Computed values

ZrS2 (Fm-3m, no. 225) by PBEsol → mean Fermi velocity 3.524 10⁵ m/s
MnFe2Pt4Ni5 (Pmmm, no. 47), -2% uniaxial strain along [100] by PBEsol → longest distance from Mn to its first shell of neighbours 2.622 Å, mean transverse strain 0.759 %
Sc3InGaN5 (I4mm, no. 107), +1% uniaxial strain along [001] by SevenNet-0 (machine-learned potential) → energy relative to the unstrained cell 0.934 meV/atom, uniaxial stress, positive in tension 2.600 GPa
InAlO3 (P6_3/mmc, no. 194), +1% biaxial strain in the (10-10) plane by PBE (remark: doubtful) → hole mass (harmonic mean over directions) 1.509 m_e
MoSeTe (P-6m2, no. 187) by SevenNet-0+D3(BJ) (machine-learned potential) → elastic constant C44 8.13 GPa
Li8ZrO6 (R-3, no. 148) by PBE → computed smallest direct gap 5.323 eV
MnS (P6_3/mmc, no. 194) by PBEsol (remark: not the ground state) → mean Fermi velocity 3.797 10⁵ m/s, spin polarisation near the Fermi level -20.85 %
CdIn2Se4 (C2) by PBE → density 5.131 g/cm³, mean distance to the nearest neighbour 2.647 Å [measured: CdIn2Se4 (P-42m): density 5.54 g/cm³ (direct experimental density, not x-ray)]
tetragonal YOF (P4/nmm) by SevenNet-l3i5 (machine-learned potential) → energy of formation -3.86 eV per atom [measured: YOF (R-3m): formation enthalpy -1235 kJ/mol (powder, 298 K, oxide melt drop solution calorimetry)]
BaSrZr2O6 (Imm2, no. 44) by PBEsol → volume 14.2 Å³ per atom
BaSrTi2O6 (Pm, no. 6), at 6 GPa by BLYP → mean electron mass 0.73 electron masses
TiSnSi2O8 (Pmmm, no. 47) by SevenNet-0 (machine-learned potential) → volume 9.8 Å³ per atom